{"compound": "tetragonal copper gallium ditelluride", "space_group": "P4/mmm, #123", "method": "PBEsol", "mean density of states in a window of roughly ±0.2 eV centred on E_F [states/eV per atom]": 0.455, "average band velocity magnitude at E_F [10⁵ m/s]": 7.802, "structural energy difference relative to the I-42d form [meV atom⁻¹]": 166.9}
{"compound": "tetragonal CuNi3Al4", "space_group": "P4/mmm, #123", "method": "optB88-vdW", "mean density of states in a window of roughly ±0.2 eV centred on E_F [states/eV per atom]": 0.314}
{"compound": "ordered GaTe0.25Se0.5S0.25", "system": "freestanding sheet", "method": "LDA", "mean nearest-neighbour distance [Å]": 2.416, "out-of-plane distance between the outermost atoms [Å]": 4.963, "unit-cell parameter a [Å]": 3.756, "b-axis lattice constant [Å]": 6.467, "mean bond length between the Ga site and its 4 nearest neighbours [Å]": 2.451}
{"compound": "triclinic InGa3Al2P2As4", "space_group": "P1, #1", "system": "-1% uniaxial deformation along [100]", "method": "HSE06@PBE", "calculated energy gap [eV]": 1.82}
{"compound": "trigonal Al2GaN3", "space_group": "P3m1, #156", "method": "AM05", "calculated minimum direct energy gap [eV]": 3.231, "experiment": "Al2GaN3 (alloy, P63mc): band gap = 4.87 eV (film, optical transmittance and reflectance)"}
{"compound": "tetragonal ordered Ga0.4Al0.6Sb", "space_group": "I-4m2, #119", "system": "pressurized to 6 GPa", "method": "PBE", "calculated energy gap [eV]": 0.82}
{"compound": "NbMo", "space_group": "Pm-3m", "method": "PBEsol", "cell volume per atom [A^3/atom]": 16.3}
{"compound": "O3-NaScO2", "space_group": "R-3m, #166", "system": "(0001)-plane biaxial strain: +4.5%", "method": "PBEsol", "ε(0)": 24.3}
{"compound": "orthorhombic CdSnZn2O4", "space_group": "Imm2, #44", "method": "mBJ", "direction-averaged hole mass m_h (harmonic mean) [m₀]": 0.501}
{"compound": "orthorhombic ordered Nb0.75Ta0.25O2", "space_group": "C222, #21", "system": "pressurized to 8 GPa", "method": "r2SCAN", "unit-cell parameter a [Å]": 5.639, "b-axis lattice constant [Å]": 8.615, "lattice parameter c [Å]": 5.653, "density ρ [g cm⁻³]": 7.107, "mean nearest-neighbour distance [Å]": 1.978, "shortest bond length from O to its first coordination sphere [Å]": 1.944}
{"compound": "wurtzite zinc monosulfide", "method": "SevenNet-0 (machine-learned potential)", "lowest ω_opt(Γ) (< 0 if imaginary) [cm⁻¹]": 79.33}
{"compound": "Ti5Mo2C3N4", "space_group": "Imm2", "system": "-3% biaxial strain in the (100) plane", "method": "PET-OMAD-S (machine-learned potential)", "cell volume per atom [A^3/atom]": 9.3}
{"compound": "cubic InAlO3", "space_group": "Pm-3m, #221", "method": "revTPSS", "ΔH_f [eV atom⁻¹]": -1.95}
{"compound": "zinc-blende AlP", "space_group": "F-43m", "system": "-1.5% uniaxial strain along [001]", "method": "LAK", "calculated energy gap [eV]": 2.25, "experiment": "unstrained AlP (zincblende, F-43m): band gap = 2.52 eV (300 K, indirect)"}
{"compound": "tetragonal ordered PbS0.25Se0.75", "space_group": "P4/mmm, #123", "system": "-1.5% uniaxial deformation along [001]", "method": "PBE", "cell volume per atom [A^3/atom]": 28.9}
{"compound": "SiO2", "space_group": "P6222", "system": "+1% uniaxial strain along [0001]", "method": "rigid-ion Morse (force field)", "cell volume per atom [A^3/atom]": 13.9, "experiment": "unstrained SiO2 (P6222): volume = 13.23 Å³/atom (diffraction)"}